formula	space group	case	theory	remark	result	observed
Al3As2P	Cmc21	-	RPBE	-	hole conductivity effective mass (directional harmonic mean) 0.346 m_0	-
δ′-NbN	P63/mmc	-	AM05	-	density of electronic states g(E) within roughly 0.2 eV on either side of the Fermi level 0.209 states/eV per atom; average vF 4.549 10⁵ m/s	-
Ge4Si	C2/m	(001) surface, 8.5 Å film, hydrogen-capped	rev-vdW-DF2	-	E_vac − E_CBM 3.23 eV	-
hafnium oxide	-	(001) surface slab, about 8 Å thick, with W for the outermost Hf	GGA-PBEsol	-	calculated E_gap 0.18 eV	-
hexagonal Al9Fe2Ba	P6/mmm	neutral interstitial O atom, 24-atom cell	r²SCAN	-	maximum atomic displacement in the host lattice 0.259 Å	-
diamond cubic silicon(110) surface	Fd-3m	17.4 Å film, hydrogen-capped	rev-vdW-DF2	-	E_vac − E_VBM 4.67 eV	-
cubic potassium sulfide(111) surface	Fm-3m	4.3 Å film	HSEsol	-	calculated minimum direct band gap 2.868 eV	-
tetragonal LiCsBrCl	P4/nmm	-	HSE06+D3(BJ)	doubtful: it includes the strain energy of another functional's geometry	CsLiBr2–CsLiCl2 mixing energy (P4/nmm endmembers as reference) 10.86 meV per atom	-
rhombohedral AlInSc2O6	R3	neutral O self-interstitial, 40-atom cell, from the pure elements	GGA-PBEsol	-	defect formation enthalpy ΔHf 1.50 eV	-
rhombohedral Zn17La2	R-3m	Hf on the La site, 1 in 4	r²SCAN+rVV10	-	energy of substitution 1.86 eV	-
PtSnSe3S	-	nanosheet	GGA-PBE	-	E_vac − E_VBM 5.50 eV	-
ScInN2	P3m1	-	r²SCAN+D3(BJ)-ATM	-	elastic constant C33 162.3 GPa; elastic constant C44 53.70 GPa; Poisson's ratio (Hill) 0.345; longitudinal wave speed cL in a polycrystal 6.336 km/s; transverse wave speed cT in a polycrystalline solid 3.082 km/s; Debye temperature derived from elastic moduli 419.7 K	-
orthorhombic BiSc3O4Se2	Amm2	-	r²SCAN	doubtful: it includes the strain energy of another functional's geometry	formation energy per atom -2.61 eV atom⁻¹	-
CsCNS	Pnma	-	r²SCAN	-	volume 26.7 Å3/atom	volume 26.31 Å³/atom (diffraction)
tetragonal Sn5Na	P-421m	Sb on the Sn site (9-fold site), 1 in 20	AM05	-	density of electronic states g(E) within roughly 0.4 eV on either side of the Fermi level 0.255 states/eV per atom	-
Si2CGe	Cm	(010) surface, 3.5 Å film	PET-OMat-S (machine-learned potential)	-	surface energy per unit area 0.57 J/m2	-
wurtzite AgBr	P63mc	(11-20) surface, 4.4 Å film	PBE0+D3(BJ)	-	E_vac − E_CBM 2.91 eV	AgBr (Fm-3m): electron affinity 3.5 eV (approximate value)
B2 ZnTm(110) surface	-	4.9 Å film	MACE-MPA-0 (machine-learned potential)	-	surface energy per unit area 1.06 J/m2	-
cubic calcium hydride fluoride(110) surface	F-43m	5.8 Å film	GGA-PBEsol	doubtful: it includes the strain energy of another functional's geometry	surface energy per unit area 0.63 J/m2	-
1T-hafnium disulfide	P-3m1	neutral S self-interstitial, 27-atom cell	PBE+D3(BJ)	-	maximum atomic displacement in the host lattice 1.052 Å	-
trigonal AlInPSb(11-20) surface	P3m1	4.3 Å film	GGA-PBE	-	mean NN distance 2.463 Å; film thickness t from the outermost nuclear positions 3.283 Å; separation of the closest pair of atoms 2.317 Å	-
monoclinic PbSnGe2Se4	Pm	neutral interstitial Cu atom, 32-atom cell	rVV10	-	maximum atomic displacement in the host lattice 0.605 Å	-
cubic zinc telluride(110) surface	F-43m	19.3 Å film	GGA-PBEsol	-	E_vac − E_VBM 5.12 eV	ionisation energy 5.76 eV ((110) face)
tetragonal Al2PAs	P-4m2	Ge on the P site, 1 in 8	SevenNet-0 (machine-learned potential)	-	energy of substitution 1.42 eV	-
beta-Ag2Te	P21/c	Pb substituting for Ag (8-fold site), 12.5% Pb	r²SCAN	-	calculated HOMO-LUMO gap 0.000 eV	-
rhombohedral gallium(II) sulfide	R3m	nanosheet, 4 layers	HSE06@PBE	-	calculated minimum direct band gap 2.723 eV	bulk GaS (P63/mmc): smallest direct gap 2.92 eV (modulated reflectance at room temperature)
trigonal MoTiS3Se	P3m1	-	PBE+D3(BJ)	doubtful	density of electronic states g(E) within roughly 0.4 eV on either side of the Fermi level 0.291 states/eV per atom	-
rhombohedral Al2InSc2N5	R-3m	neutral Al vacancy, 40-atom cell	GGA-PBEsol	doubtful: the moment doesn't fit the electron count, so bands are partly filled on this k-mesh	cell spin magnetic moment 1.26 μ_B; largest local magnetic moment (spin contribution) 0.130 μ_B	-
monoclinic PdPtSi2	P21/m	-	PET-OMat-S (machine-learned potential)	-	volume 15.2 Å3/atom	-
hexagonal niobium monosulfide	P-6m2	-	r²SCAN	-	density of electronic states g(E) within roughly 0.4 eV on either side of the Fermi level 0.578 states/eV per atom	-
trigonal Na3KTe2O6	P-3	-	r²SCAN	-	formation energy per atom -1.62 eV atom⁻¹	-
tetragonal TiTaC2	P4/mmm	-	GGA-PBEsol	-	formation energy per atom -0.86 eV atom⁻¹	-